Computed values

## tetragonal Ca2 Sb1 (P4/nmm)
DFT-PBEsol results
volume: 30.3 Å³/atom
experimental value: Ca2 Sb1 (I4mm): volume = 30.04 Å³/atom (diffraction)

## Zn2STe (P3m1), +2.4% biaxial strain in the (11-20) plane, other dimensions held
hybrid DFT (HSE06) results
computed band gap: 0.95 eV
experimental value: unstrained ZnS0.5Te0.5 (alloy): band gap = 2.36 eV